Computed values

Crystal & Symmetry & System & Method & Remark & Result & experiment \\
\hline
InZnAgTe2Se & P1, No. 1 & - & PET-OMAD-S (machine-learned potential) & - & E_f -0.3 eV/atom & - \\
Ga4P2BiSb & P-4m2, No. 115 & - & PET-OMAD-S (machine-learned potential) & - & lowest optical phonon frequency at Γ (imaginary shown as negative) 41.13 cm-1 & - \\
AuMg3N & Pm-3m, No. 221 & - & rev-vdW-DF2 & - & N(E) within ~0.2 eV of EF 0.264 states/eV per atom & - \\
IrLaH6 & R-3m, No. 166 & +2.4% isotropic strain within the (11-20) plane & PBEsol & - & E_strain 4.838 meV/atom; mean in-plane stress (negative in compression) 3.478 GPa & - \\
NaLaOSe & P4/nmm, No. 129 & - & r2SCAN+D3(BJ) & - & computed Eg^dir 3.405 eV & - \\
cubic spinel cadmium indate & - & - & PBEsol+D3(BJ) & - & atomic volume 14 Å^3/atom & volume = 13.75 Å³/atom (diffraction) \\
Au6TeSe6 & R-3m, No. 166 & - & PBEsol & without LO-TO splitting & highest optical phonon frequency at Γ 212 cm-1 & - \\
CdAu2La & Fm-3m, No. 225 & - & r²SCAN & - & atomic volume 23 Å^3/atom & - \\
NiB & Pnma & - & PBEsol & - & E_f -0.3 eV/atom & NiB (orthorhombic, Cmcm): formation enthalpy = -46.4 kJ/mol, or -0.24 eV/atom (298 K) \\
NiRh5 & P4/mmm, No. 123 & ε_[001] = +1%, uniaxial & HSE06 & - & N(E) within ~0.2 eV of EF 0.847 states/eV per atom; E_strain 1.225 meV/atom; σ (uniaxial, tension positive) 2.848 GPa & - \\
rock-salt TiC & Fm-3m & +0.5% uniaxial strain along [110] & HSE06 & - & N(E) within ~0.2 eV of EF 0.096 states/eV per atom; E_strain 0.355 meV/atom; σ (uniaxial, tension positive) 2.390 GPa & - \\
TlAgSe2 & R-3m, No. 166 & -1.2% isotropic strain within the (11-20) plane & PET-MAD-S 1.6 (machine-learned potential) & - & E_strain 1.626 meV/atom; mean in-plane stress (negative in compression) -0.966 GPa & - \\